When Co3 Fe4 Ni1 (I4/mmm) is calculated with DFT-r2SCAN, the theoretical VBM–CBM gap is 0.00 eV.

We ran DFT-HSE06 on Mg3Zn3S5Se (P1) (+2.4% uniaxial strain along [100]) and found that its theoretical VBM–CBM gap is 3.62 eV.

We ran LDA (VWN) on Ga1 Li3 (Fm-3m) and found that its theoretical VBM–CBM gap is 0.00 eV.

We ran DFT-HSE06 on SrZrO3 (Pnma) (+2.4% uniaxial strain along [100]) and found that its theoretical VBM–CBM gap is 5.29 eV.

We ran DFT-r2SCAN on C1 Si5 (R32) (+1% biaxial strain in the (0001) plane, other dimensions held) and found that its theoretical VBM–CBM gap is 0.53 eV.

We ran RS-DDH on LuOH (R-3m) and found that its theoretical VBM–CBM gap is 4.37 eV.

We ran DFT-PBEsol on Sc2CrPd9 (P4/mmm) and found that its theoretical VBM–CBM gap is 0.00 eV.

When As2 Ga5 P3 (C2) is calculated with DFT-PBEsol, the theoretical VBM–CBM gap is 1.25 eV. Experimentally, GaAs0.4P0.6 (alloy, F-43m) has a band gap of 2.1 eV (300 K).

When Be1 N2 Si1 (Pca2<sub>1</sub>) is calculated with HSE06@PBE, the theoretical VBM–CBM gap is 6.10 eV.

We ran DFT-HSE06 on B3N (Cmmm) and found that its theoretical VBM–CBM gap is 0.00 eV.

We ran DFT-HSE06 on As1 Au1 Ca1 (P-6m2) (+2.4% uniaxial strain along [1-100]) and found that its theoretical VBM–CBM gap is 0.00 eV.

When A15 Nb<sub>3</sub>Si (Pm-3n) is calculated with DFT-HSE06, the theoretical VBM–CBM gap is 0.00 eV. Experimentally, it has a band gap of 0 eV (a metal, no gap).

We ran DFT-PBEsol on Au5 Sr1 Zn1 (I-4m2) (at 2.5 GPa) and found that its theoretical VBM–CBM gap is 0.00 eV.

When HfTiVN4 (Cmc21) is calculated with DFT (LDA), the theoretical VBM–CBM gap is 0.00 eV.

We ran DFT-HSE06 on Ga2 In2 N1 Sb3 (P3m1) and found that its theoretical VBM–CBM gap is 0.00 eV.

When rutile MgF<sub>2</sub> (+3% biaxial strain in the (110) plane) is calculated with DFT-HSE06, the theoretical VBM–CBM gap is 9.09 eV. As measured, unstrained MgF2 (P42/mnm) has a band gap of 12.0 eV.

When BeHgZn3Se5 (C2) (C2 order with 50% unlike pairs) is calculated with DFT-HSE06, the theoretical VBM–CBM gap is 1.98 eV.

We ran DFT-r2SCAN on In1 Ti5 (Cmmm) and found that its theoretical VBM–CBM gap is 0.00 eV.

When HfCoSi (Pnma) (+5.4% shear strain between [001] and [100]) is calculated with optB88-vdW, the theoretical VBM–CBM gap is 0.00 eV.

We ran DFT-r2SCAN on Ca1 H6 Ir1 Na1 (P4/nmm) and found that its theoretical VBM–CBM gap is 3.76 eV.

We ran B1WC on Be3 Mg1 Se4 (P-43m) (+3% biaxial strain in the (001) plane) and found that its theoretical VBM–CBM gap is 3.29 eV.

When Ag2 Co1 Ge1 Se4 (Pmn2<sub>1</sub>) (spins parallel) is calculated with rev-vdW-DF2, the theoretical VBM–CBM gap is 0.00 eV.

When Ba1 O4 Sr1 (C2/m) is calculated with RS-DDH, the theoretical VBM–CBM gap is 5.18 eV.

We ran HISS on Ag6 Ti1 Y2 (P6/mmm) and found that its theoretical VBM–CBM gap is 0.00 eV.

When Cu2 Se2 Te1 Ti1 (Imm2) is calculated with HSEsol, the theoretical VBM–CBM gap is 1.09 eV.

When B1 C1 In2 Ir2 Rh4 (I4/mmm) is calculated with SCAN, the theoretical VBM–CBM gap is 0.00 eV.

When Br3 Cl4 Cs4 I1 Sr2 (Amm2) is calculated with DFT-HSE06, the theoretical VBM–CBM gap is 5.28 eV.

When Li4Sr4As3P (Pm) is calculated with DFT-r2SCAN, the theoretical VBM–CBM gap is 1.52 eV.

We ran PBEsol+DMFT on Fe1 Sb2 Zr6 (P-62m) and found that its theoretical VBM–CBM gap is 0.00 eV.

We ran rev-vdW-DF2 on P8 S9 (R-3m) and found that its theoretical VBM–CBM gap is 0.16 eV.

When In1 Ni1 Pd1 Sn1 (P4mm) is calculated with LAK, the theoretical VBM–CBM gap is 0.00 eV.

We ran DFT-HSE06 on B2 Ba1 Ga2 O7 (Cmcm) and found that its theoretical VBM–CBM gap is 6.01 eV.